Simulation summary

Crystal & Symmetry & Theory & Result & experimental value \\
\hline
MoRuTaW & F$\bar{4}$3m & MACE-MPA-0 (machine-learned potential) & formation enthalpy -0.09 eV/atom & - \\
Al$_{2}$CuRh & P4/mmm & PET-OMAD-S (machine-learned potential) & compression modulus 153 GPa & - \\
AlSb & F-43m & PBEsol & mean atomic volume 29.2 Å3/atom & volume 28.86 Å³/atom (diffraction) \\
C15 Mo$_{2}$Zr & Fd$\bar{3}$m & PET-OMAD-S (machine-learned potential) & compression modulus 177 GPa & bulk modulus 200.4 GPa (longitudinal and transverse sound velocities) \\
half-Heusler NbFeBi & F-43m & LDA & mean atomic volume 17.7 Å3/atom & - \\
ordered HgSe$_{0.5}$Te$_{0.5}$ & R3m & PBEsol & mean atomic volume 31.8 Å3/atom & - \\
AlB2-type NbB2 & P6/mmm & revPBE & theoretical band gap 0.00 eV & band gap 0 eV (AlB2 type, a metal, no gap) \\
ordered ZnTe$_{0.25}$S$_{0.75}$ & P$\bar{4}$3m & PBEsol & mean atomic volume 21.3 Å3/atom & - \\